Simulation summary

monoclinic GeSiN2O (space group Cm, #8), -1.2% strain applied along the [001] axis by GGA-PBEsol => energy relative to the unstrained cell 1.618 meV/atom, uniaxial stress, positive in tension -3.167 GPa
trigonal LiAg (space group P3m1, #156), +1% strain applied along the [11-20] axis by WC => volume 16.9 Å³/atom; vs experiment: unstrained LiAg (Pm-3m): volume 15.90 Å³/atom (diffraction)
hexagonal ZrSiC2 (space group P6_3mc, #186) by PBE0 => calculated band gap 2.23 eV
cubic IrBi3 (space group Im-3, #204) by GGA-PBEsol => volume 28.3 Å³/atom
trigonal Cu2CdSnO4 (space group P-3m1, #164), under an applied pressure of 16 GPa by r²SCAN => net moment 0.07 μB/atom
trigonal Hg2SeTe (space group P3m1, #156), +3% strain applied along the [11-20] axis by rev-vdW-DF2 => lowest optical phonon at the zone centre (negative if imaginary) 17.31 cm⁻¹
RhAuPb4 (space group I422), +2% biaxial strain in the (001) plane by GGA-PBE => volume 25.3 Å³/atom
hexagonal YRu3Si2 (space group P6/mmm, #191) by GGA-PBE (remark: doubtful: it includes the strain energy of another functional's geometry) => energy of formation -0.63 eV/atom
CaLa2FeO6 (space group R-3), +1% uniaxial strain along [0001] by LAK => net moment 0.20 μB/atom
cubic Sb2Si2O7 (space group Fd-3m, #227) by GGA-PBEsol (remark: doubtful) => hole mass (harmonic mean over directions) 1.902 m_e
tetragonal Re6InGeC2 (space group P4/mmm, #123) by GGA-PBE => density of states within about 0.2 eV of the Fermi level 0.948 states/eV per atom
rhombohedral KNiP3O9 (space group R3, #146), ε_biax = -0.75% in the (11-20) plane by GGA-PBE => largest spin moment on one atom 1.652 μB, energy relative to the unstrained cell 0.681 meV/atom, mean in-plane stress, positive in tension -0.641 GPa
HfZr2GeO8 (space group C222) by GGA-PBE => calculated smallest direct gap 3.712 eV
D019 Ti3Ga, +1.5% strain applied along the [11-20] axis by GGA-PBEsol => lowest optical phonon at the zone centre (negative if imaginary) 130.6 cm⁻¹
fluorite TiO2 (space group Fm-3m, #225) by WC => calculated band gap 1.07 eV; vs experiment: TiO2 (TiO2(B)): band gap 3.0 eV (n-type)
orthorhombic GeSnO4 (space group Cmmm, #65) by AM05 => volume 10.8 Å³/atom
ZrSeTe, ultrathin sheet by GGA-PBE => density of states within about 0.2 eV of the Fermi level 0.271 states/eV per atom
trigonal Mg2CdO3 (space group P-3m1, #164), keeping the Mg2ZnO3 lattice by DFT-LDA => hole mass (harmonic mean over directions) 1.411 m_e
rhombohedral Li7VO6 (space group R3, #146) by r²SCAN => net moment 0.00 μB/atom
monoclinic Ca5CdO6 (space group Cm, #8) by PBE0+D4 => calculated smallest direct gap 4.658 eV
ZnGeN2 (space group P3m1), +2.4% uniaxial strain along [11-20], other dimensions held by B3LYP (remark: doubtful: the step to a band edge, which was taken from another method's bands, may not hold here) => calculated smallest direct gap 0.510 eV; vs experiment: unstrained ZnGeN2 (Pna21): band gap 3.2 eV (powder, diffuse reflectance at room temperature)
Na2LiClBr2 (space group P3m1), -3% biaxial strain in the (0001) plane by GW (G0W0@LDA) => calculated band gap 6.53 eV
γ-Bi2Sn2O7, ε = +2% along [001], all other strain components zero by MACE-MPA-0 (machine-learned potential) => energy relative to the unstrained cell 4.377 meV/atom, uniaxial stress, positive in tension 4.934 GPa
rhombohedral KLiTa2O6 (space group R32, #155) by GGA-PBE => calculated band gap 2.49 eV